Simulation summary

crystal	symmetry	case	functional	remark	result	experimental value
NaTlSSe	I212121	-	MACE-MPA-0 (machine-learned potential)	doubtful: it relaxed to a cell whose proportions differ from the given one's by over 8%	bulk modulus 25 GPa	-
AcLuS3	Cmcm	cell parameters taken from AcLuSe3	HISS	without LO-TO splitting	highest zone-center phonon frequency 293 cm⁻¹	-
ordered PbS0.25Se0.5Te0.25	R3m	at p = 2 GPa	DD-r²SCANH	-	calculated band gap 0.8 eV	-
SrLi6F8	R-3	-	r²SCAN+D3(BJ)	-	mean electron effective mass 0.69 electron masses	-
CdZn3S3Se	R3m	-	HSE	without LO-TO splitting	highest zone-center phonon frequency 337 cm⁻¹	-
ZrSiO4	F-43m	-	rigid-ion Morse (force field)	-	volume 24 Å³ per atom	ZrSiO4 (I41/amd): volume 10.97 Å³/atom (diffraction)
SrCa2Au	P4mm	-	GGA-PBEsol	-	elastic constant C13 18.03 GPa; elastic constant C33 32.99 GPa; elastic constant C44 15.13 GPa; Drude plasma energy (mean over directions) 3.605 eV; Drude plasma energy (in the basal plane) 3.471 eV; Drude plasma energy (along c) 3.859 eV	-
HfTe2S	P21/m	-	vdW-DF-cx	-	density of states within about 0.2 eV of the Fermi level 0.219 states/eV per atom	-
B2PAs	P-4m2	sheared by +4.5% between the [100] and [001] axes	GLLB-SC	-	calculated smallest direct gap 1.607 eV	-
Hf4BN3	Pm-3m	-	r²SCAN	-	lowest optical phonon at the zone centre (negative if imaginary) 147.9 cm⁻¹	-
NaLiTiF6	P312	-	QSGW	-	calculated smallest direct gap 10.97 eV	-
ZrCu6Al	P4/mmm	cell parameters taken from ZrNi6Al	HSE	-	calculated band gap 0.0 eV	-
MnAu2Ga	Fm-3m	+2.4% uniaxial strain parallel to [110]	GGA-PBEsol	without LO-TO splitting	highest zone-center phonon frequency 176 cm⁻¹	-
Ca3As2P	P-62m	+0.75% uniaxial strain along [0001]	SevenNet-0 (machine-learned potential)	-	volume 26 Å³ per atom	-
BaPdAlSi2	I-4m2	cell parameters taken from CaPdAlSi2	r²SCAN	-	resistivity from phonons at 300 K (in the basal plane) 12.75 μΩ cm; resistivity from phonons at 300 K (along c) 25.11 μΩ cm; electron-phonon coupling constant λ 0.247; electrons' mean free path at 300 K 14.12 nm	-
PbGeSi4	Cm	-	LDA	-	density of states within about 0.2 eV of the Fermi level 0.049 states/eV per atom	-